Simulation summary

Compound  Symmetry  Case  experiment  Method  V/N [A^3/atom]
Ni4GeSi  P-6, hexagonal  -  -  MACE-MPA-0 (machine-learned potential)  11
4H-germanium  P6_3/mmc, hexagonal  -2% (0001) biaxial strain  unstrained Ge (Fd-3m): volume 22.64 Å³/atom (298 K, diffraction)  PET-OMAD-S (machine-learned potential)  22
Ni3Fe  I4/mmm, tetragonal  +2.4% (001) biaxial strain  unstrained Ni3Fe (Pm-3m): volume 11.14 Å³/atom (diffraction)  PBEsol  11
CsLaZr2O6  Amm2, orthorhombic  under uniaxial strain of -3% in the [010] direction  -  PBE  15